{"compound": "Ir3Sc", "space_group": "Pm-3m, #221", "system": "at the lattice parameters of TiIr3", "method": "LDA", "lowest optical phonon at the zone centre (negative if imaginary) [cm⁻¹]": 145.4}
{"compound": "BeGeN2", "space_group": "I-42d", "system": "+2.4% biaxial strain in the (001) plane", "method": "HSE", "theoretical smallest direct gap [eV]": 4.226, "lab value": "unstrained BeGeN2 (Pmc21): band gap 4.9 eV (powder, diffuse reflectance)"}